{"compound": "laitakarite (Bi4Se3)", "system": "silicon-for-bismuth substitution (3-fold site), on 1 of 16 sublattice sites", "method": "LDA", "remark": "doubtful: it includes the strain energy of another functional's geometry", "ΔE_sub [eV]": 1.26}
{"compound": "Cu8Si", "space_group": "I4/mmm", "method": "r2SCAN+D3(BJ)-ATM", "formation enthalpy [eV/atom]": -0.04}
{"compound": "1T-platinum ditelluride", "method": "PBEsol", "density of electronic states g(E) within roughly 0.4 eV on either side of the Fermi level [states/eV per atom]": 0.403}
{"compound": "potassium manganese chloride", "space_group": "P2_1/m", "method": "r2SCAN", "remark": "not the ground state", "length of lattice vector a [Å]": 7.387, "lattice parameter b [Å]": 5.268, "c [Å]": 8.407}
{"compound": "chromium diarsenide", "space_group": "Cmc2_1", "system": "(110) face, 8.8 Å thick film", "method": "PBEsol", "remark": "doubtful", "specific surface energy [J m⁻²]": 1.49}
{"compound": "MgCd2Sn2Se5", "space_group": "R3m", "system": "(11-20) surface, 4.1 Å film", "method": "HSE06", "remark": "doubtful: it includes the strain energy of another functional's geometry", "specific surface energy [J m⁻²]": 0.10}
{"compound": "BaCaRh2Ge2", "space_group": "P4mm", "system": "silicon-for-germanium substitution (site 2 of 2), on 1 of 8 sublattice sites", "method": "HSE06", "ΔE_sub [eV]": -0.29}
{"compound": "Sr3AsBi", "space_group": "Pmmn", "system": "(100) surface, 7.2 Å film", "method": "sX-LDA", "ionisation energy [eV]": 3.95}
{"compound": "HfZrCu2Sn4", "space_group": "P4mm", "method": "r2SCAN", "length of lattice vector a [Å]": 4.160, "c [Å]": 9.197}
{"compound": "BaMoO4", "space_group": "C2/c", "system": "As substituting for Mo, 1 in 4", "method": "PBEsol", "net magnetic moment of the simulation cell (spin only) [Bohr magnetons]": 1, "highest spin magnetic moment among all atomic sites [Bohr magnetons]": 0.176}
{"compound": "Zr3Fe2Rh", "space_group": "P4/mmm", "system": "(101) surface, 12.0 Å film", "method": "HSE06", "density of electronic states g(E) within roughly 0.2 eV on either side of the Fermi level [states/eV per atom]": 0.478, "spin polarisation of the electronic states near the Fermi level [%]": 14.20, "highest spin magnetic moment among all atomic sites [Bohr magnetons]": 3.007}
{"compound": "NiCuAl3", "space_group": "R3m", "method": "r2SCAN", "length of lattice vector a [Å]": 2.760, "c [Å]": 30.46, "crystal density [g/cm3]": 5.036, "mean NN distance [Å]": 2.502, "minimum distance between any two atoms [Å]": 2.451}
{"compound": "ZnInNO", "space_group": "Pca2_1", "system": "neutral vacancy on the oxygen sublattice, supercell size: 32 atoms, reference: pure elements", "method": "r2SCAN", "E_form [eV]": 4.17}
{"compound": "Y6PdIn2", "space_group": "P-62m", "system": "lutetium-for-yttrium substitution (14-fold site), on 1 of 18 sublattice sites", "method": "LDA", "density of electronic states g(E) within roughly 0.4 eV on either side of the Fermi level [states/eV per atom]": 1.423}
{"compound": "LuNbSi", "space_group": "P4/nmm", "method": "PBEsol", "atomic volume [Å³ per atom]": 19.2}
{"compound": "Sc6Bi3TeS2", "space_group": "C2/m", "method": "PBEsol", "atomic volume [Å³ per atom]": 22.5}
{"compound": "Tl2MnSnTe4", "space_group": "I-42m", "method": "PBEsol", "remark": "not the ground state", "atomic volume [Å³ per atom]": 30.5, "experiment": "volume = 31.72 Å³/atom (175 K, diffraction)"}
{"compound": "Y3NiAlS7", "space_group": "P6_3", "system": "arsenic-for-sulfur substitution (site 3 of 3), on 1 of 14 sublattice sites", "method": "r2SCAN", "net magnetic moment of the simulation cell (spin only) [Bohr magnetons]": 3, "highest spin magnetic moment among all atomic sites [Bohr magnetons]": 1.205}
{"compound": "SrMgPd2Ga", "space_group": "I-4m2", "system": "(100) face, 6.3 Å thick film", "method": "PBEsol", "specific surface energy [J m⁻²]": 1.00}
{"compound": "SrMn2F6", "space_group": "C2/m", "system": "(010) surface, 8.1 Å film", "method": "HSE06", "remark": "not the ground state", "highest spin magnetic moment among all atomic sites [Bohr magnetons]": 4.439}
{"compound": "Ta4VMoC4", "space_group": "P-1", "system": "tungsten-for-tantalum substitution (site 2 of 2), on 1 of 12 sublattice sites", "method": "HSE06", "remark": "doubtful: the cell isn't fully relaxed", "ΔE_sub [eV]": 1.20}
{"compound": "MgLaCu2Ga2", "space_group": "P-3m1", "system": "(10-10) face, 11.0 Å thick film", "method": "HISS", "electron work function [eV]": 4.21}
{"compound": "BiSb2As5Te6", "space_group": "Pm", "method": "PBEsol+D3(BJ)", "remark": "doubtful: it includes the strain energy of another functional's geometry", "formation enthalpy [eV/atom]": 0.05}
{"compound": "Zr2AgIn", "space_group": "P4/mmm", "system": "(110) face, 4.4 Å thick film", "method": "HISS", "electron work function [eV]": 3.91}